DFT results

We ran DFT-LDA on the SnSi₅C₆(101̄0) surface [#157] (9.5 Å thick layer) and found that its specific surface energy is 2.83 J m-2. When a (11-20) film of HgIn (about 7 Å thick, with Tl for the outermost Hg) is calculated with GGA-PBE, the theoretical E_g is 0.00 eV. We ran GGA-PBE on the ordered Sn₀.₅Si₀.₅O₂(100) surface [#5] (10.0 Å thick layer) and found that its workfunction is 6.90 eV. When Fe3Cu [Pm-3m] is calculated with EAM (force field), the transverse sound velocity v_t of the polycrystalline aggregate is 2.029 km/s and the elastic Debye temperature θ_D is 297.3 K. When MgZn3O4 (alloy, P63mc) is measured, the band gap is 3.83 eV (film, optical absorption). When Cu substituting for Mg in MgZn3O4 [P3m1] (1 in 4) is calculated with GGA-PBEsol, the theoretical maximum gap around the Fermi energy is 0.545 eV and the theoretical HOMO-LUMO gap is 0.000 eV. We ran GGA-PBE on BeNi₃Al₂ [#65] and found that its D(E) averaged from about 0.2 eV below to about 0.2 eV above E_F is 0.486 states/eV per atom. When the 4H-carbon(0001) surface (film thickness: 4.1 Å, termination: H) is calculated with MACE-MPA-0 (machine-learned potential), the surface energy referenced to the bulk and molecular H₂ is -1.646 J m-2. We ran GGA-PBEsol on the ordered W₀.₅Mo₀.₅(100) surface [#65] (9.4 Å thick layer) and found that its specific surface energy is 4.00 J m-2.